| Formula | Symmetry | Case | Functional | Remark | Result | measured |
|---|---|---|---|---|---|---|
| V3Te3I | P3m1 | (01-13) surface | r2SCAN+D4 | may be polar | surface energy γ 0.61 J m-2 | - |
| calcite-type AlBO3 | R-3c | - | r2SCAN+rVV10 | - | V/N 7.8 Å³/atom | volume = 7.91 Å³/atom (diffraction) |
| hexagonal Hf₂TaWC₄ | P6₃/mmc | - | r2SCAN | - | net spin moment 0.00 Bohr magnetons per atom | - |
| tetragonal CaY₆ThON₇ | P4/mmm | - | r2SCAN+rVV10 | - | E_surf for the lowest-energy termination of the most easily formed face 0.96 J m-2 | - |